Calculated properties

When hexagonal NbMn2 in P63/mmc is calculated with DFT-r2SCAN, the formation energy is -0.06 eV per atom. When NbMn2 (P63/mmc) is measured, the formation enthalpy is -45.2 kJ/mol (at 298 K, by drop calorimetry).
We ran G0W0 with the Bethe-Salpeter equation (from r2SCAN) on hexagonal Li2O2 in P63/mmc and found that its calculated optical gap by G0W0 and the Bethe-Salpeter equation is 4.18 eV and its energy of the lowest direct exciton by G0W0 and the Bethe-Salpeter equation is 4.18 eV. When it is measured, the optical gap is 3.0 eV (powder, 295 K, UV/Vis diffuse reflectance).
We ran DFT-r2SCAN on double perovskite Ca2TiSiO6 and found that its volume is 10.2 Å³ per atom. Measurements on it find a volume of 10.17 Å³/atom (diffraction).
We ran DFT-HSE06 on monazite-type TbPO4 (remark: 4f levels left out) and found that its calculated band gap is 7.77 eV.